Calculated properties

compound; space group; system; functional; remark; result; observed
Pt3Hg; Pm-3m; -; GGA-PBEsol; -; "density of states within about 0.2 eV of the Fermi level 0.991 states/eV per atom; mean Fermi velocity 3.857 10⁵ m/s"; -
MnNiAl2; P4/mmm; (110) surface, 7.8 Å film; DFT-LDA; -; "mean distance to the nearest neighbour 2.422 Å; distance between the film's outermost nuclei 6.102 Å; shortest distance between two atoms 2.374 Å"; -
indium nitride (InN); -; -; GGA-PBEsol; -; highest zone-centre vibration of the computed cell 561.3 cm⁻¹; -
4H-GaSe; -; freestanding sheet, layer count 3; PBE+D3(BJ); -; ionization potential 5.3 eV; GaSe (phase not stated): ionisation energy 5.4 eV
lithium potassium silver fluoride (Li2KAgF4); I-4, tetragonal; -; GGA-PBE; -; "shear modulus (Hill average) 12.03 GPa; Young's modulus (Hill average) 32.51 GPa; highest zone-centre vibration of the computed cell 449.4 cm⁻¹; Poisson's ratio (Hill average) 0.351; longitudinal speed of sound in a polycrystal 3.885 km/s; transverse speed of sound in a polycrystal 1.863 km/s"; -
GaAlB2N4(11-20) surface; P3m1, trigonal; slab thickness = 7.2 Å; AM05; -; computed band gap 2.3 eV; -
Au(111) surface; -; slab thickness = 11.8 Å; PBEsol+D3(BJ); doubtful: it includes the strain energy of another functional's geometry; surface energy 1.7 J/m²; Au (fcc, Fm-3m): mean surface energy 1.4 J/m²
InGaO3; R32; neutral In vacancy, 40-atom cell; GGA-PBE; -; "net spin moment of the cell 2.999 μB; largest spin moment on one atom 0.424 μB"; -
rock-salt LiI(110) surface; -; slab thickness = 12.8 Å; GGA-PBE; -; electron affinity 2.1 eV; LiI (Fm-3m): electron affinity 1.4 eV
aluminum antimonide (AlSb); -; -; DFT-LDA; -; computed band gap 1.2 eV; band gap 1.62 eV (zincblende)
HfZrO4; P21/m; -; GGA-PBEsol; -; computed band gap 4.2 eV; -
Ni3Al4; C2/m; (001) surface, 13.7 Å film; GGA-PBE; doubtful; density of states within about 0.2 eV of the Fermi level 0.513 states/eV per atom; -
strontium gallium tantalum oxide (Sr2GaTaO6); I4/m, tetragonal; (100) surface plane, slab thickness = 5.5 Å; r²SCAN; -; electron affinity 1.2 eV; -
monoclinic HfO2; -; -; PET-OMAD-S+D3(BJ) (machine-learned potential); -; volume 11 Å³ per atom; volume 11.53 Å³/atom (diffraction)
WTi3Si2Ge2; Pm, monoclinic; Zn_Si defect (next to 6 Si, 5 Ti and 1 W), substituted fraction x = 1/8; r²SCAN; -; "lattice constant a 4.922 Å; lattice constant b 3.020 Å; lattice constant c 8.268 Å; mean distance from the doped site to its 12 nearest neighbours 2.771 Å; change in volume per atom 0.263 %"; -
TaW2CN2(010) surface; Amm2, orthorhombic; slab thickness = 13.2 Å; GGA-PBE; -; density of states within about 0.2 eV of the Fermi level 0.284 states/eV per atom; -
tantalum titanium niobium oxide (TaTiNb2O8); Pmmm, orthorhombic; -; MACE-MPA-0 (machine-learned potential); -; energy of formation -2.8 eV per atom; -
magnesium cadmium zinc telluride (Mg2CdZnTe4); P3m1, trigonal; Sb_Cd defect, substituted fraction x = 1/4; HSE06+D3(BJ); -; "net spin moment of the cell 0.999 μB; largest spin moment on one atom 0.295 μB"; -
ε-Fe(0001) surface; -; slab thickness = 7.7 Å; GGA-PBE; doubtful; surface energy 2.9 J/m²; Fe (phase not stated): mean surface energy 2.08 J/m² (at the melting point)
InGa3Se2S2; P3m1, trigonal; Vac_Se^0 defect (site 1 of 2), 32-atom host supercell, chemical potentials taken from the elemental phases; vdW-DF2; doubtful: it includes the strain energy of another functional's geometry; defect formation energy 1.7 eV; -
HfOTe; P3m1; (11-20) surface, 8.8 Å film; r²SCAN; -; electron affinity 4.4 eV; -
CoNiGeSi3(11-20) surface; R3m, rhombohedral; slab thickness = 7.7 Å; DFT-LDA; -; density of states within about 0.2 eV of the Fermi level 0.445 states/eV per atom; -
magnesium cadmium zinc oxide (Mg2CdZnO4); P4/mmm, tetragonal; Cu_Mg defect, substituted fraction x = 1/8; GGA-PBE; -; "lattice constant a 4.448 Å; lattice constant c 4.474 Å; mean distance from the doped site to its 6 nearest neighbours 2.296 Å; change in volume per atom 0.089 %"; -
TiMo intermetallic; Cmmm, orthorhombic; (010) surface plane, slab thickness = 7.0 Å; r²SCAN; -; surface energy 2.4 J/m²; -